crystal, space group, case, theory, remark, result, experiment
Ta2Mo5, C2/m, on the lattice of V2Mo5, GGA-PBEsol, -, "electronic density of states near the Fermi level (within about 0.2 eV) 0.487 states/eV per atom; G_VRH 148.6 GPa; Hill-averaged Young's modulus 392.2 GPa; ν (Hill average) 0.320; speed of sound (longitudinal, polycrystalline) 6.410 km/s; transverse elastic wave velocity in the polycrystal 3.297 km/s", -
Ge6H12N3OP, R3m, -, GGA-PBEsol, -, calculated lowest direct bandgap 2.608 eV, -
Cs2KRhCl6, Fm-3m, on the lattice of Cs2AgRhCl6, r²SCAN, -, median photon energy of the optical transitions 9.590 eV, -
IrPt3, Pm-3m, -, SevenNet-l3i5 (machine-learned potential), -, volume per atom 15 Å3/atom, -
SbCl3, Ama2, -, rev-vdW-DF2, doubtful, length of lattice vector b 10.13 Å, -
WSnO4, Pnna, -, CHGNet 0.3.0 (machine-learned potential), -, volume per atom 14 Å3/atom, volume = 13.65 Å³/atom (diffraction)
Eu3MgPt4, P4/mmm, -, PET-OMat-S (machine-learned potential), -, G_VRH 24.84 GPa; Hill-averaged Young's modulus 67.53 GPa; elastic constant C11 94.64 GPa; elastic constant C12 69.85 GPa; elastic constant C13 68.20 GPa; elastic constant C33 122.9 GPa, -
Au2SiSe3, Cmc21, -, SCAN, -, heat of formation -0.2 eV atom⁻¹, -
Pt2NiAl3, P-4m2, at p = 16 GPa, r²SCAN, -, volume per atom 15 Å3/atom, -
Mg4IrPdIn2, P-6m2, -, MACE-MPA-0 (machine-learned potential), -, G_VRH 25.56 GPa; Hill-averaged Young's modulus 68.52 GPa; elastic constant C11 120.0 GPa; elastic constant C12 85.40 GPa; elastic constant C13 28.48 GPa; elastic constant C33 126.7 GPa, -
SrBaZrVO6, F-43m, -, r²SCAN, -, volume per atom 13 Å3/atom, -
Co3Sn2Sb, P4/mmm, -, r²SCAN, -, reflectance at 589 nm 59.10 %; Im(ñ) at 589 nm 3.692; real refractive index (193 nm) 1.186; Im(ñ) at 193 nm 2.802, -
Y2Zr2O7, Fd-3m, +2.4% uniaxial strain along [001], GGA-PBEsol, -, volume per atom 13 Å3/atom, -
Al4NP2Sb, P1, -, GGA-PBEsol, -, heat of formation -0.4 eV atom⁻¹, -
Mg2Al2O5, P6_3/mmc, -, MACE-MPA-0 (machine-learned potential), without LO-TO splitting, maximum zone-center phonon frequency (no LO-TO splitting) 683 cm-1, -
BaIr2Ga5, Immm, sheared by +4.5% between the [001] and [100] axes, TM, -, electronic density of states near the Fermi level (within about 0.2 eV) 0.430 states/eV per atom, -
Ta2VO6, P42/mnm, "+2% biaxial strain in the (100) plane, other dimensions held", mBEEF, not the ground state, magnetic moment per atom 0.3 μB per atom, -
PbAu2SiS4, I222, -, LDA, -, hole effective mass (harmonic mean over directions) 0.739 m_e, -
Co4PtPd2Ni3, P4mm, -, MACE-MPA-0 (machine-learned potential), without LO-TO splitting, maximum zone-center phonon frequency (no LO-TO splitting) 233 cm-1, -
ordered Bi2S0.5Se0.5Te2, R3m, -, LDA, -, calculated lowest direct bandgap 0.181 eV, -
ScBiS3, R3c, "biaxially strained by +2% in the (0001) plane, cell otherwise fixed", B3LYP, -, calculated lowest direct bandgap 2.985 eV, -
Ag2PbS3, Cc, -, r²SCAN+rVV10, doubtful: it includes the strain energy of another functional's geometry, heat of formation -0.2 eV atom⁻¹, -
ZnAl2O4 spinel, Fd-3m, "(111) biaxial strain, ε = +3.6%", HSE, -, lattice constant a 8.238 Å; calculated density 4.365 g/cm3; avg. NN distance r_NN 1.940 Å; shortest Al–neighbor distance in the first coordination shell 1.932 Å; longest Al–neighbour distance in the first coordination sphere 1.965 Å; strain perpendicular to the (111) plane -1.879 %, "unstrained ZnAl2O4 (H1_1 (spinel type), Fd-3m): a = 8.1 Å (diffraction); unstrained ZnAl2O4 (gahnite, Fd-3m): density = 4.6083 g/cm³ (X-ray density)"
tialite (Al2TiO5), -, -, MACE-MPA-0 (machine-learned potential), -, "G_VRH 92.81 GPa; Hill-averaged Young's modulus 237.1 GPa; ν (Hill average) 0.277; speed of sound (longitudinal, polycrystalline) 9.148 km/s; transverse elastic wave velocity in the polycrystal 5.078 km/s; Debye temperature (elastic) 769.3 K", "Young's modulus = 18 GPa (300 to 1260 K, mean over range, likely microcracked ceramic), Poisson's ratio = 0.2"
AlMo3, Fm-3m, -, EAM (force field), -, incompressibility 172 GPa, -
PtPd2Se6, C2/m, -, HSE, doubtful: it includes the strain energy of another functional's geometry, heat of formation -0.4 eV atom⁻¹, -
Pt3TiTeSe7, Cm, -, rev-vdW-DF2, -, heat of formation -0.5 eV atom⁻¹, -
LuAlB2O6, R-3, "(0001) biaxial strain, ε = +1.6%", HSE06+BSE, doubtful, lowest direct exciton binding energy 2.349 eV; energy of the first bright exciton 5.581 eV; photon energy at which the absorption coefficient reaches 10 μm⁻¹ 6.135 eV; reflectance at 589 nm 9.316 %; real refractive index (589 nm) 1.879, -
chalcopyrite CuGaTe2, -, uniaxially strained by +0.5% along [110], HSE, -, average lateral strain -0.131 %, -
Pd5As, C2/m, -, mBEEF, -, electronic density of states near the Fermi level (within about 0.4 eV) 0.617 states/eV per atom, -
ordered BaPdSe0.5S1.5, C2, -, optB88-vdW, doubtful: it includes the strain energy of another functional's geometry, heat of formation -1.5 eV atom⁻¹, -
BeCuGaSe3, Cc, "(001) biaxial strain, ε = +0.5%", HSE, -, volume per atom 20 Å3/atom, -